chalcopyrite AgInSe2 [I-42d], (110) surface, 6.6 Å film by HSE → ionization potential 6.28 eV
RbAuS, (100) film, about 10 Å thick by GGA-PBEsol → ionization potential 4.22 eV
orthorhombic ordered Hf0.5Zr0.5O2 [Cmmm, orthorhombic], (010) surface, 6.9 Å thick film by GGA-PBE → ionization potential 7.43 eV
monoclinic zirconium(IV) oxide [P21/c, monoclinic], (001) surface, 10.6 Å thick film by HSE06@PBE → ionization potential 8.37 eV
thortveitite-type In2Ge2O7 [C2/m], (110) surface, 5.2 Å film by GGA-PBEsol → ionization potential 7.46 eV
orthorhombic GeS [Pnma], sheet, 2 layers by LDA → ionization potential 5.10 eV [experiment: GeS (orthorhombic layered, Pnma): ionisation energy = 5.74 eV (XPS)]
rhombohedral CdPbSeTe [R3m, rhombohedral], (11-20) surface, 8.7 Å thick film by HSE → ionization potential 5.55 eV
GaInSSe, free-standing 2D crystal by GGA-PBE (remark: doubtful) → ionization potential 6.30 eV